Computed values

According to MACE-MPA-0 (machine-learned potential), rhombohedral Ni3S2Sc2 in R-3m, No. 166 (remark: without LO-TO splitting) has a highest zone-center phonon of 298 cm-1.
According to rSCAN, trigonal Mg3Sb2 (+2% [11-20] uniaxial strain) has a volume of 26.4 Å³/atom. Experiment gives unstrained Mg3Sb2 (P-3m1) a volume of 26.18 Å³/atom (diffraction).
At the DFT (PBEsol) level, A15 SnV3 shows a density of 7.675 g/cm³, a mean distance to the nearest neighbour of 2.521 Å, a lattice constant a of 4.898 Å and a mean distance from the Sn site to its 12 nearest neighbours of 2.738 Å. When it is measured, a = 4.98 Å (diffraction).
According to DFT (PBEsol), tetragonal CNbV in I-4m2, No. 119 (in the unit cell of VMoC) (remark: doubtful) has a resistivity times mean free path, ρλ (along c) of 24.46 10⁻¹⁶ Ω m².